According to r²SCAN, HfTi$_{2}$SiO$_{8}$ in Cmm2 has a conduction-band effective mass of 1.43 m₀.

As measured, CdGeAs2 (I-42d) has a band gap of 0.57 eV. According to MN15, chalcopyrite CdGeAs$_{2}$ in I-42d has a computed max. energy gap near E$_{F}$ of 1.668 eV and a computed energy gap between occupied and unoccupied states of 1.668 eV.

At the HSE06 level, Mg incorporated on the Bi sublattice (Mg$_{\mathrm{Bi}}$) (3-fold site) in Bi$_{4}$As$_{3}$ in R-3m (1 in 16) (remark: doubtful) shows an energy of substitution of -0.86 eV.

At the r²SCAN level, Br incorporated on the Se sublattice (Br$_{\mathrm{Se}}$) (site 1 of 3) in Cr$_{7}$Se$_{8}$ in C2/m (1 in 16) shows an average DOS within approximately ±0.4 eV of the Fermi level of 0.471 states/eV per atom, a spin polarization P close to the Fermi level of 4.84 %, a net spin magnetization integrated over the cell of 7.556 Bohr magnetons and a maximum site-projected spin moment of 3.582 Bohr magnetons.

At the LDA level, CrGaSe3 in P21/m shows a maximum site-projected spin moment of 3.149 Bohr magnetons.

According to GGA-PBEsol, Mg2Cd2Zn4Te3Se5 in Pm has an orientationally averaged effective hole mass (harmonic average) of 0.247 m₀ and an energy of mixing ΔE$_{mix}$ (reference states: MgCdZn$_{2}$Te$_{4}$ and MgCdZn$_{2}$Se$_{4}$, both in space group R3m) of 31.98 meV atom⁻¹.

According to HSE06, vanadium incorporated on the Ge sublattice in thortveitite-type Sc$_{2}$Ge$_{2}$O$_{7}$ (1 in 6) has a computed max. energy gap near E$_{F}$ of 2.921 eV, a computed energy gap between occupied and unoccupied states of 2.921 eV, a net spin magnetization integrated over the cell of 1 Bohr magnetons and a maximum site-projected spin moment of 0.789 Bohr magnetons.

According to GGA-PBEsol, Zr incorporated on the Nb sublattice (Zr$_{\mathrm{Nb}}$) (site 6 of 6) in Nb$_{14}$PtSn in Cmmm (7.14% Zr) has an average DOS within approximately ±0.4 eV of the Fermi level of 1.033 states/eV per atom.

According to GGA-PBEsol, a neutral Al-site vacancy (V$_{\mathrm{Al}}$) (site 1 of 3) in Ga$_{4}$Al$_{3}$P$_{4}$As$_{3}$ in R3m (42-atom cell, from the pure elements) (remark: doubtful: it relaxed to a cell whose proportions differ from the given one's by over 8%) has a formation energy E$_{f}$ of 4.89 eV.

At the HSE06 level, neutral antisite Sb on the Mg sublattice (Sb$_{\mathrm{Mg}}$) (site 2 of 5) in Mg$_{15}$Sb in P-6m2 (48-atom cell, Sb-rich) (remark: doubtful: it includes the strain energy of another functional's geometry) shows a formation energy E$_{f}$ of -0.47 eV.

According to r²SCAN, RhCuAg$_{7}$ in Imm2 has a computed electronic band gap of 0.00 eV.

At the HSE06 level, MgV2ZrO6 in R3 (remark: doubtful) shows a computed max. energy gap near E$_{F}$ of 2.230 eV.

At the optPBE-vdW level, neutral antisite Pd on the Ag sublattice (Pd$_{\mathrm{Ag}}$) in FePd$_{9}$Ag$_{2}$ in P4/mmm (24-atom cell, from the pure elements) (remark: doubtful: it includes the strain energy of another functional's geometry) shows a formation energy E$_{f}$ of -0.10 eV.

At the optB88-vdW level, a neutral Si-site vacancy (V$_{\mathrm{Si}}$) (9-fold site) in MgScPt$_{4}$Si$_{2}$ in Amm2 (24-atom cell, from the pure elements) (remark: doubtful: it includes the strain energy of another functional's geometry) shows a formation energy E$_{f}$ of 1.47 eV.

At the r2SCAN+rVV10 level, a (10-11) slab of SrPtO$_{3}$ in R-3 (9.2 Å film) shows a computed min. direct gap of 0.399 eV.

According to r²SCAN, a (110) slab of MnBiO$_{4}$ in I4$_{1}$/amd (7.7 Å film) has a work function of 6.04 eV.